Computed values

| Compound | Symmetry | System | experiment | Method | Result |
|---|---|---|---|---|---|
| hcp Co | P6$_3$/mmc | - | a = 2.507, c = 4.069 Å (hcp, 298 K), density 8.9 g/cm³ (α, hcp, 293 K) | DFT-PBEsol | lattice constant a 2.454 angstrom; unit cell dimension c 3.964 angstrom; ρ 9.469 g/cm³; average distance from each atom to its closest neighbor 2.436 angstrom; mean nearest-neighbour (NN) distance of cobalt for a coordination number of 12 2.445 angstrom |
| In3GaSe3S | P3m1 | Cd substituting for In (site 1 of 3), under +3% of biaxial strain in the (0001) plane (on the ordered crystal's own axes), 1 in 12 | - | PBE+D3(BJ) | lattice constant a 4.036 angstrom; unit cell dimension c 15.95 angstrom; average distance from the dopant site to its 4 nearest neighbors 2.677 angstrom; relative change in volume per atom -0.862 % |
| YIn$_3$N$_4$ | Pm-3m | O incorporated on the N sublattice (next to 6 In), 1-in-16 replacement | - | DFT-r2SCAN | lattice constant a 4.750 angstrom; average distance from the dopant site to its 6 nearest neighbors 2.421 angstrom; relative change in volume per atom 1.111 % |
| InPbTe$_2$ | R-3m | Sb incorporated on the In sublattice, 1-in-7 replacement | - | DFT-PBE | lattice constant a 4.534 angstrom; unit cell dimension c 22.59 angstrom; average distance from the dopant site to its 6 nearest neighbors 3.121 angstrom; relative change in volume per atom 0.867 % |
| LaCu$_2$Si$_2$ | I4/mmm | Ge incorporated on the Si sublattice, 1-in-10 replacement | - | DFT-PBEsol | lattice constant a 4.120 angstrom; unit cell dimension c 9.825 angstrom; average distance from the dopant site to its 5 nearest neighbors 2.473 angstrom; relative change in volume per atom 0.427 % |
| TiS2 | I41/amd | - | - | DFT-PBEsol | lattice constant a 6.811 angstrom; unit cell dimension c 9.581 angstrom |
| beta-Si$_3$N$_4$ | - | Bi incorporated on the Si sublattice, 1-in-12 replacement | - | DFT-PBE | lattice constant a 7.811 angstrom; unit cell dimension c 2.993 angstrom; average distance from the dopant site to its 4 nearest neighbors 2.128 angstrom; relative change in volume per atom 6.188 % |
| LaRhSi$_3$ | I4mm | Sb incorporated on the Si sublattice (5-fold site), 1-in-15 replacement | - | DFT-PBEsol | lattice constant a 4.287 angstrom; unit cell dimension c 9.826 angstrom; average distance from the dopant site to its 5 nearest neighbors 2.742 angstrom; relative change in volume per atom 2.623 % |
| Ga$_2$PAs | R3m | Si incorporated on the As sublattice (site 2 of 2), 1-in-8 replacement | - | DFT (LDA) | lattice constant a 3.875 angstrom; unit cell dimension c 38.20 angstrom; average distance from the dopant site to its 4 nearest neighbors 2.349 angstrom; relative change in volume per atom -0.292 % |
| ZnSnP$_2$ | P-4m2 | Si incorporated on the P sublattice, 1-in-16 replacement | - | DFT-PBE | lattice constant a 4.046 angstrom; unit cell dimension c 5.690 angstrom; average distance from the dopant site to its 4 nearest neighbors 2.489 angstrom; relative change in volume per atom 0.336 % |
| ZnSnCTe | R3m | - | - | DFT-PBEsol | lattice constant a 3.810 angstrom; unit cell dimension c 20.11 angstrom; ρ 6.377 g/cm³; average distance from each atom to its closest neighbor 2.207 angstrom; minimum distance between any two atoms 2.002 angstrom |
| SrFeO2 | P4/mmm | - | a = 3.991, c = 3.475 Å (diffraction) | DFT-PBEsol | lattice constant a 3.850 angstrom; unit cell dimension c 3.474 angstrom |
| HfSSe | P-6m2 | Te substituting for Se, 1 in 8 | - | r2SCAN+D3(BJ) | lattice constant a 3.593 angstrom; unit cell dimension c 12.82 angstrom; average distance from the dopant site to its 3 nearest neighbors 2.868 angstrom; relative change in volume per atom 1.479 % |
| Hf$_3$CN$_2$ | P-3m1 | - | - | DFT-PBE | lattice constant a 3.238 angstrom; unit cell dimension c 7.913 angstrom; ρ 13.30 g/cm³; average distance from each atom to its closest neighbor 2.269 angstrom; minimum distance between any two atoms 2.263 angstrom |
| cubic SrTiO$_3$ | - | In incorporated on the Ti sublattice, 14.3% In substitution | - | DFT-PBEsol | lattice constant a 3.929 angstrom; average distance from the dopant site to its 6 nearest neighbors 2.089 angstrom; relative change in volume per atom 3.274 % |
| BiF3 | Pnma | - | a = 6.56, b = 7.017, c = 4.845 Å (powder XRD, on the paper's own axes); BiF3 (phase not stated): density 8.32 g/cm³ | DFT-PBEsol | lattice constant a 6.778 angstrom; unit-cell edge length b 7.177 angstrom; unit cell dimension c 4.379 angstrom; ρ 8.293 g/cm³; average distance from each atom to its closest neighbor 2.358 angstrom; minimum distance between any two atoms 2.352 angstrom |
| Si | P-3m1 | - | - | DFT-PBE | lattice constant a 3.850 angstrom; unit cell dimension c 6.361 angstrom |
| Sn2PtS4Se2 | P-3m1 | - | - | rev-vdW-DF2 | lattice constant a 3.705 angstrom; unit cell dimension c 16.89 angstrom |
| CoNiAl$_2$ | P2$_1$ | - | - | DFT-r2SCAN | lattice constant a 4.565 angstrom; unit-cell edge length b 4.559 angstrom; unit cell dimension c 4.572 angstrom |
| Cd5S3Se2 | R3m | Sb substituting for Se (site 1 of 2), 25% Sb | - | DFT-r2SCAN | lattice constant a 4.212 angstrom; unit cell dimension c 53.01 angstrom; average distance from the dopant site to its 4 nearest neighbors 2.826 angstrom; relative change in volume per atom 1.582 % |
| ZnCdSe2 | P3m1 | - | - | DFT-PBE | lattice constant a 4.207 angstrom; unit cell dimension c 13.92 angstrom |
| fcc Hf | - | - | Hf (hcp, P63/mmc): density 13.31 g/cm³ | DFT-PBEsol | lattice constant a 4.425 angstrom; ρ 13.69 g/cm³; average distance from each atom to its closest neighbor 3.129 angstrom; minimum distance between any two atoms 3.129 angstrom |
| Na$_3$Cl$_2$I | P-3m1 | - | - | DFT-PBE | lattice constant a 4.228 angstrom; unit cell dimension c 10.35 angstrom |
| InGa$_2$Al$_3$N$_6$ | P3m1 | Si incorporated on the Ga sublattice (site 1 of 2), 16.7% Si substitution | - | DFT-PBEsol | lattice constant a 3.182 angstrom; unit cell dimension c 15.74 angstrom; average distance from the dopant site to its 4 nearest neighbors 1.785 angstrom; relative change in volume per atom -0.412 % |